Calculated properties

DFT-LDA gives InBi (space group P4/nmm) (+1.5% biaxial strain in the (001) plane) (remark: doubtful: the k-mesh, or the interpolation on it, may be too coarse) an avg. Fermi velocity vF of 6.229 10⁵ m/s. DFT-LDA gives CuScPCl (space group R3m, no. 160) (keeping the CuScAsCl lattice) an avg. Fermi velocity vF of 1.898 10⁵ m/s and a largest atomic spin magnetic moment of 0.000 μB. r2SCAN meta-GGA gives NiCu (space group I41/amd) an avg. Fermi velocity vF of 2.059 10⁵ m/s. DFT (PBEsol) gives ordered MnSe₀.₅Te₀.₅ (space group P6̄m2, no. 187) (keeping the Mn₂STe lattice) an avg. Fermi velocity vF of 3.422 10⁵ m/s and a largest atomic spin magnetic moment of 3.691 μB. BLYP predicts that TiS (space group P6₃mc, no. 186) has an avg. Fermi velocity vF of 1.731 10⁵ m/s. r2SCAN meta-GGA gives GdPd3 (space group Pm-3m) (+1.6% biaxial strain in the (110) plane, other dimensions held) an avg. Fermi velocity vF of 5.847 10⁵ m/s and a largest atomic spin magnetic moment of 6.821 μB. r2SCAN meta-GGA predicts that MoCoAl2 (space group P4/mmm) has an avg. Fermi velocity vF of 4.477 10⁵ m/s. DFT-LDA predicts that AuCu (space group Pm3̄m, no. 221) (remark: doubtful) has an avg. Fermi velocity vF of 10.14 10⁵ m/s. DFT-LDA predicts that GaAlNAs (space group P3m1, no. 156) (-2.4% (0001) biaxial strain, out-of-plane dimension fixed) (remark: doubtful) has an avg. Fermi velocity vF of 4.433 10⁵ m/s. DFT-LDA predicts that Ru₂CoNi (space group P4/mmm, no. 123) (remark: doubtful) has an avg. Fermi velocity vF of 2.546 10⁵ m/s. RPBE predicts that ZrN (space group P6₃/mmc, no. 194) (remark: doubtful) has an avg. Fermi velocity vF of 4.527 10⁵ m/s. DFT (PBE) predicts that PdCuIn (space group P3m1, no. 156) (remark: doubtful) has an avg. Fermi velocity vF of 8.393 10⁵ m/s. DFT-LDA predicts that Ag₂CdTl (space group Pmm2, no. 25) ([100] axis strained uniaxially by -3%) (remark: doubtful) has an avg. Fermi velocity vF of 9.383 10⁵ m/s. DFT (PBE) gives MgPb (space group R3̄m, no. 166) (keeping the InPb lattice) (remark: doubtful) an avg. Fermi velocity vF of 10.49 10⁵ m/s. DFT (PBEsol) predicts that L12 Ni₃Mn (space group Pm3̄m, no. 221) (remark: doubtful) has an avg. Fermi velocity vF of 2.402 10⁵ m/s. DFT (PBEsol) gives InGaNSb (space group R3m, no. 160) (+2% (0001) biaxial strain, out-of-plane dimension fixed) (remark: doubtful) an avg. Fermi velocity vF of 4.481 10⁵ m/s and a strain energy of 7.227 meV per atom. PBE+D3(BJ)+SOC gives BaSi (space group Cmcm) (+3% biaxial strain in the (001) plane) (remark: doubtful) an avg. Fermi velocity vF of 3.061 10⁵ m/s. DFT-LDA gives CuI (space group Fm-3m) an avg. Fermi velocity vF of 4.057 10⁵ m/s. LAK predicts that WSi2 (space group Fm-3m) (remark: doubtful) has an avg. Fermi velocity vF of 5.446 10⁵ m/s. DFT-LDA gives NbMo2 (space group P-3m1) (remark: doubtful) an avg. Fermi velocity vF of 7.416 10⁵ m/s. revPBE gives delafossite PdCoO₂ an avg. Fermi velocity vF of 4.894 10⁵ m/s. PBE+rVV10L gives MnTe (space group P6₃/mmc, no. 194) (+1.5% (112̄0) biaxial strain, out-of-plane dimension fixed) an avg. Fermi velocity vF of 3.403 10⁵ m/s and a largest atomic spin magnetic moment of 3.794 μB. In experiments on MnTe (P63/mmc), the ordered moment is 4.62 μB (for Mn, at 2 K, by neutron diffraction, on a single crystal). MS2 predicts that L10 AuNi (remark: doubtful) has an avg. Fermi velocity vF of 3.906 10⁵ m/s. DFT-LDA predicts that L12 Pt₃Mn (remark: doubtful) has an avg. Fermi velocity vF of 3.706 10⁵ m/s.